Calculated properties

r2SCAN gives tetragonal Sr₄Al₅La (space group P4/mmm, no. 123) (in the unit cell of Sr₄Mg₅La) (remark: doubtful) a density of states within about 0.2 eV of the Fermi level of 0.615 states/eV per atom.
PET-OMAD-S (machine-learned potential) gives orthorhombic Rh₅Cu₂ (space group Immm, no. 71) (uniaxially strained by -1.2% along [001]) a volume of 12.9 Å³ per atom.
MS2 gives Fe3Ge (space group Fm-3m) (+0.5% uniaxial strain along [111]) a volume of 11.5 Å³ per atom. When unstrained Fe3Ge (P63/mmc) is measured, the volume is 12.21 Å³/atom (diffraction).
MACE-MPA-0 (machine-learned potential) gives tetragonal YFeIn₅ (space group P4/mmm, no. 123) a bulk modulus of 68 GPa.